Calculated properties

crystal; symmetry; theory; atomic volume [Å³/atom]; experimental value
Mg3LaZr2; P4/mmm, #123; rVV10; 25; -
orthorhombic tungsten trioxide; Pbcn, #60; DFT (r2SCAN); 13; WO3 (P21/c): volume = 13.24 Å³/atom (diffraction)